DFT results

P21/c Hf0.5Zr0.5O2 with 6.25% of the cations replaced by Al, charge-balanced by O vacancies at 1.56% site concentration, stress-free, Hf15Zr15Al2O63 SQS supercell, one configuration
functional: DFT-HSE06
mean static dielectric constant at fixed strain: 17.7
lowest principal static κ at fixed strain: 15.2
intermediate principal component of the static permittivity tensor (clamped): 18.1
highest principal static k value at fixed strain: 19.8

single Cu adatom at a type-A step edge (square microfacet) of Ni(111)
functional: transition-state theory on r²SCAN+rVV10 with RPBE's prefactor
remark: this method missed its lab check on barriers; only a scale, as the barrier is under 3 kT
hop frequency per pathway on the terrace at 100 °C: 1.2e+11 s⁻¹
hop frequency per pathway on the terrace at 250 °C: 2.6e+11 s⁻¹
hop frequency per pathway on the terrace at 400 °C: 3.9e+11 s⁻¹

gallium arsenide (GaAs), missing As atom (VAs), charge state 0, total spin 1/2, point group approx. Cs
functional: PBEsol on HSE06 geometries
remark: this charge is never the stable one
spin population summed over all As atoms: 0.37 electrons
spin population summed over all Ga atoms: 0.63 electrons

conversion of cyclo[CH(SiCl3)CHCHCHCH]* to cyclo[CH(SiCl2)CHCHCHCH]* + Cl* over IrSi(011) (Si-terminated, axes chosen so that b < a < c)
functional: RPBE//rev-vdW-DF2
remark: not checked against measurements
reaction energy with each species adsorbed separately: -0.96 eV

Hf(HN(CH3)2)(N(CH3)2)3(NH2) adsorbed on Hf/N-terminated HfN(100)
functional: rev-vdW-DF2
remark: the program warned about an electronic state
adsorbate net charge from Bader charge analysis: -0.86 e
ΔWF on adsorption, 1.54 nm² per adsorbate: -0.88 eV
highest adsorbate normal-mode frequency (harmonic approximation): 3433 cm^-1

YCuAl (P-62m)
functional: DFT-r2SCAN
unit-cell edge length a: 7.027 Å
lattice parameter c: 4.003 Å
experiment: a = 7.046, c = 4.038 Å (hexagonal ZrNiAl type, 300 K, powder XRD)

the aqueous equilibrium [MoO(H2O)5]²⁺ ⇌ [Mo(OH)3(H2O)3]⁺ + H⁺
functional: r²SCAN-D4/SMD//B3LYP-D4 with 12 explicit outer waters
remark: the same calculation in ωB97M-V/SMD missed its lab check; the method's mean absolute error on like measurements is 2.6 log units; a structure keeps a stray imaginary mode
pKa (25 °C): -5.7

CH2FCHF2 → CHF2CHF + H (gas phase), parent molecule: 1,1,2-trifluoroethane
functional: PBE0-D3(BJ)//ωB97X-D3(BJ)
remark: not checked against measurements
bond dissociation energy D_0: 4.10 eV

reaction SiBr* + H* → HBr* + Si* on Si-terminated hexagonal MoSi2(10-11)
functional: optB88-vdW//rev-vdW-DF2
remark: not checked against measurements
reaction energy with each species adsorbed separately: 1.33 eV

clean monoclinic HfO2(-111) surface, reaction Hf* + SnCl4(g) → [1 Sn in Hf's place]* + HfCl4(g) at a top Hf atom (originally bonded to 6 O), A = 1.31 nm² per surface cell
functional: HSE06-D3(BJ)//r²SCAN+rVV10
remark: not checked against measurements
conversion reaction energy: 1.96 eV

N–W pair (neutral atoms, isolated), lowest electronic state found, relative to the separated-atom limit
functional: scalar-relativistic PBE0
remark: not checked against measurements; lacks spin-orbit coupling, which matters here
interaction energy at a separation of 1.4 Å: -3.037 eV
interaction energy at a separation of 1.5 Å: -5.096 eV

layered hexagonal phase of AlN containing magnesium at 25% and hafnium at 25% of the cation sites, constrained to stay flat, stress-free, Al24Mg12Hf12N48 SQS supercell, one configuration
functional: DFT-PBEsol
remark: not checked against measurements
E − Ewz: 5.4 meV per formula unit